- ZnGeAsP (space group Cc), Zn vacancy, in the growth that favours it most: r2SCAN with HSE06 band edges (remark: further charges may be stable) defect formation energy ΔHD,q (q = 0, EF = EV) 2.35 eV, defect formation energy ΔHD,q (q = -2, EF = EV) 2.87 eV
- Sr2Mo0.25Ru0.75O4 (space group #139), chemically disordered alloy: r2SCAN+U (remark: One of its two starts of the spins gave no result, and may have been far lower, so its energies are only upper limits) average Mo–O nearest-neighbor distance 1.97 Å, average Ru–O nearest-neighbor distance 2.00 Å
- orthorhombic yttrium scandate (YScO3) (space group #73), point defect H_i: r2SCAN with HSE06 band edges ε(-/+) − Ev 3.58 eV, Ec − ε(-/+) 2.03 eV
- orthorhombic Al5Co6Fe (space group #65), (021) face, terminated by half a plane of Al, with Co, Al, Co, Al, Co and Fe beneath: r2SCAN meta-GGA isotropic surface stress f (tensile positive) 1.8 N/m
- trigonal SmLi3Sb2 (space group #164), point defect Sb_i, in the growth that favours it most: r2SCAN with HSE06 band edges (remark: further charges may be stable) defect formation energy with EF halfway between the VBM and CBM 3.33 eV
- orthorhombic SnBeAsP (space group #24), (110) face, As-terminated, with BeSn beneath, from the bulk band edges: HSE06 hybrid DFT ionisation energy 5.33 eV
- CdInPSe (space group R3m), Mg on In's site, in the growth that favours it most: r2SCAN+rVV10 with HSE06 band edges defect formation energy with EF halfway between the VBM and CBM 0.97 eV
- orthorhombic GaScSr2O5, point defect Mg_Ga: r2SCAN with HSE06 band edges (remark: further charges may be stable) number of unpaired electrons (q = 0) 1, number of unpaired electrons (q = -1) 0.00
- kesterite-type copper magnesium tin selenide, (001) face, terminated by Sn (out of CuSn), with 2 Se beneath, from the bulk band edges: HSE06 hybrid DFT ionisation energy 5.47 eV
- gallium(III) nitride (GaN), (Li_Ga + v_N) complex: HSE06 hybrid DFT ε(-/+) − Ev 1.29 eV, Ec − ε(-/+) 1.91 eV
- Zr2SeS3 (space group C2/m), (201) surface, ending in S over S, Zr, S and Zr, from the bulk band edges: r2SCAN+rVV10 ionisation energy 6.59 eV [expt.: ZrS1.5Se0.5 (alloy, P-3m1): ionisation energy = 6.74 eV ((001) face, photoemission threshold)]
- monoclinic C6H6AgNO3S (space group #14), point defect v_H, site 4e at 0.13 -0.01 0.61, in equilibrium with the phases into which the crystal would decompose: r2SCAN+rVV10 with HSE06 band edges (remark: further charges may be stable) defect formation energy ΔHD,q (q = 0, EF = EV) 1.07 eV, defect formation energy ΔHD,q (q = -1, EF = EV) 3.46 eV
- triclinic CsSbH2Cl8 (space group #2), point defect v_Cl, site 2i at 0.45 0.22 0.11, in equilibrium with the phases into which the crystal would decompose: r2SCAN+rVV10 with HSE06 band edges defect formation energy ΔHD,q (q = +1, EF = EV) -1.20 eV, defect formation energy ΔHD,q (q = -1, EF = EV) 3.41 eV, defect formation energy ΔHD,q (q = -2, EF = EV) 6.94 eV, defect formation energy ΔHD,q (q = -3, EF = EV) 10.76 eV
- orthorhombic magnesium chromate (MgCrO4) (space group #63), (112) face, O-terminated, with O, O and CrO beneath, from the bulk band edges: r2SCAN meta-GGA EA 5.72 eV
- rhombohedral Ir3S8 (space group #148), neutral point defect v_Ir, Ir-rich: r2SCAN meta-GGA defect formation energy 1.51 eV
- orthorhombic Cd3MgTe4 (space group #38), (010) face, terminated by half a plane of Cd2Te2, with MgCdTe2 beneath: r2SCAN+rVV10 isotropic surface stress f (tensile positive) 0.2 N/m